How well do first-principles methods describe hexagonal close-packed Pb?

Volume. Experiment gives 29.31 Å³/atom (diffraction). Calculations give 32.01 Å³/atom with SevenNet-l3i5 (machine-learned potential), 28.86 Å³/atom with DFT-LDA, 30.64 Å³/atom with HSE, 32.44 Å³/atom with PET-OMat-S (machine-learned potential), 31.77 Å³/atom with GGA-PBE, 29.86 Å³/atom with GGA-PBEsol, 31.31 Å³/atom with PET-MAD-S 1.6 (machine-learned potential), 32.59 Å³/atom with optB88-vdW, 30 Å³/atom with PET-OMAD-S (machine-learned potential), 30.43 Å³/atom with EAM (force field), 30.83 Å³/atom with rev-vdW-DF2, 30.94 Å³/atom with r²SCAN, 30.82 Å³/atom with PBE+rVV10L and 30.38 Å³/atom with N12.

Bulk modulus. In the lab it is 46.63 GPa (hcp, high-pressure phase, extrapolated to zero pressure, diamond anvil XRD). Calculations give 39.99 GPa with PET-OMat-S (machine-learned potential), 41.59 GPa with PET-MAD-S 1.6 (machine-learned potential), 46.76 GPa with GGA-PBEsol and 43.29 GPa with r²SCAN.

Lattice constant c. Experiment gives 5.59 Å (diffraction). Calculations give 5.802 Å with r²SCAN, 5.849 Å with GGA-PBE and 5.832 Å with GGA-PBEsol.